Calculated properties

Compound, Symmetry, System, Theory, Remark, Result, lab value
monoclinic GaLiSTe, No. 9, -, PET-MAD-S 1.6 (machine-learned potential), -, atomic volume 24.6 Å3/atom, -
tetragonal Ba4O5Zn, No. 79, -, DFT (LDA), -, effective mass of electrons 0.38 mₑ, -
cubic CoCu3, No. 221, up-up-down-down spin configuration, DFT-PBEsol, -, largest on-site spin moment 1.338 Bohr magnetons; total energy relative to the calculation initialised with parallel magnetic moments 32.77 meV per Co atom; electronic density of states near the Fermi level (within about 0.4 eV) 1.223 states/eV per atom, -
A15 Mo3Al, Pm-3n, -1% uniaxial strain along [111], SG4, -, atomic volume 14.9 Å3/atom, -
cubic Cl6NbRb2, No. 225, -, PET-MAD-S 1.6 (machine-learned potential), -, GH 7.55 GPa; VRH Young's modulus 19.24 GPa; elastic stiffness c11 20.29 GPa; elastic stiffness c12 11.10 GPa; elastic stiffness c44 10.53 GPa; isotropic Poisson ratio (VRH) 0.274, -
μ-Co7Nb6, -, -, PET-OMat-S (machine-learned potential), -, atomic volume 13.8 Å3/atom, -
trigonal AgGaS2, No. 156, uniaxial strain ε = -1.5% along [11-20], DFT-HSE06, -, calculated band gap 1.59 eV, "unstrained AgGaS2 (I-42d): band gap = 2.64 eV (300 K, direct, absorption)"
tetragonal CMoN3Zr3, No. 123, -, DFT-HSE06, -, formation enthalpy -1.24 eV per atom, -
tetragonal AgBaFTe, No. 129, -, DFT-PBEsol, -, formation enthalpy -2.00 eV per atom, -
monoclinic As4HfNi3PdTi2, No. 6, -, HSE03, -, calculated band gap 0.00 eV, -
monoclinic AlGaK2S4, No. 5, cell parameters taken from Rb2AlGaS4, DFT (LDA), doubtful: this method may have relaxed the cell to another structure than the given one, effective mass of electrons 0.36 mₑ, -
tetragonal BaPbS6Ta2, No. 123, -, r²SCAN+rVV10, -, calculated band gap 0.00 eV, -
trigonal O6Pd2Sr, No. 162, -, DFT-PBEsol, -, lowest zone-centre optic mode frequency (negative when imaginary) 119.3 cm^-1, -
monoclinic IrMo8Nb4Rh3, No. 8, biaxially strained by +1.5% in the (001) plane, DFT-HSE06, -, atomic volume 15.9 Å3/atom, -
tetragonal HgSe2Sn, No. 123, -, DFT (LDA), -, electronic density of states near the Fermi level (within about 0.2 eV) 0.254 states/eV per atom; average band velocity magnitude at EF 7.937 10⁵ m/s, -
orthorhombic PbSe2Sn, No. 38, -, optB86b-vdW, -, effective mass of electrons 0.20 mₑ, -
CO2, Pa-3, -, optB88-vdW, -, atomic volume 13.6 Å3/atom, "volume = 14.82 Å³/atom (150 K, diffraction)"
monoclinic Cr2S4Zr, No. 12, without spin polarization, vdW-DF2, -, electronic density of states near the Fermi level (within about 0.4 eV) 0.871 states/eV per atom, -
tetragonal HfN2Ti3, No. 99, -, r²SCAN+SOC, -, calculated band gap 0.00 eV, -
triclinic AlCo2InO8, No. 2, -, PET-OMat-S (machine-learned potential), -, atomic volume 10.1 Å3/atom, -
rhombohedral GaIn7P5Sb3, No. 160, biaxially strained by -0.75% in the (0001) plane, DFT-r2SCAN, -, (0001) out-of-plane strain 0.408 %, -
δ′-NNb, -, at a pressure of 1.5 GPa, DFT-HSE06, -, electronic density of states near the Fermi level (within about 0.2 eV) 0.190 states/eV per atom; average band velocity magnitude at EF 5.675 10⁵ m/s, -
BiTlF6, R-3, -, HSEsol, -, calculated band gap 3.85 eV, -
cubic CoGeMnRh, No. 216, -, DFT (LDA), -, calculated band gap 0.00 eV, -
IBrCl2, P-1, -, DFT (LDA), -, harmonic mean of the directional hole effective masses 2.227 mₑ, -
Ba4SbBr5, C2/m, -, DFT-PBEsol, doubtful, harmonic mean of the directional hole effective masses 1.549 mₑ, -
orthorhombic LiOPV, No. 51, -, DFT-HSE06, -, calculated band gap 0.00 eV, -
monoclinic Ga3Pt2Y2, No. 12, -, SevenNet-l3i5 (machine-learned potential), -, formation enthalpy -0.95 eV per atom, -
monoclinic Sc2SiTe5Y3, No. 12, biaxially strained by +0.8% in the (010) plane, DFT-r2SCAN, -, unit-cell edge length a 13.65 Å; length of lattice vector b 5.983 Å; lattice parameter c 8.558 Å; calculated density 5.134 g/cm^3; mean nearest-neighbor separation 2.911 Å; shortest Si–X distance (X in the first shell) 2.763 Å, -
tetragonal CsH2Rb, No. 123, -, DFT-PBEsol, -, bulk modulus 15 GPa, -
Hg2Zn5Se7, I-4m2, -, HSE12s+SOC, -, calculated band gap 1.16 eV, -
Ba2CaSb2, P-3m1, -, DFT-PBEsol, -, "elastic stiffness c33 50.07 GPa; elastic stiffness c44 14.64 GPa; isotropic Poisson ratio (VRH) 0.343; polycrystalline longitudinal sound velocity 3.005 km s⁻¹; speed of sound (shear waves, polycrystal) 1.470 km s⁻¹; Debye temperature from elastic constants 144.5 K", -